Calculated properties

compound	space group	system	method	remark	result	expt.
GeSi2N4	P2_1/m	under biaxial strain of -0.5% in the (010) plane	PBEsol	-	distance from Si to its farthest first-shell neighbor 1.751 Å	-
Al2SbBr	Cm	on the lattice of Ga2SbBr	HSE06@PBE	-	calculated band gap 0.7 eV	-
PtNi2GaAl2	Cmmm	-	PBE	-	density of states at the Fermi level 0.379 states/eV per atom	-
Hf5Pt3Si8	Pm	-	PET-OMAD-S (machine-learned potential)	without LO-TO splitting	highest phonon wavenumber at q = 0 (without LO–TO splitting) 431 cm-1	-
Si4Ge3C	P-43m	-	r²SCAN+rVV10	-	average volume per atom 18 Å3/atom	-
ordered MoSe0.5Te1.5	-	ultrathin sheet, uniaxially strained by +0.5% along a shortest lattice vector	WC	-	calculated E_g (direct) 1.145 eV	-
alpha-quartz GeO2	-	-	LDA	-	average volume per atom 13 Å3/atom	volume 13.53 Å³/atom (diffraction)
Nb3Te4	P63/m	-2% uniaxial strain along [1-100]	PBE	-	average volume per atom 26 Å3/atom	unstrained Nb3Te4 (P63/m): volume 25.69 Å³/atom (diffraction)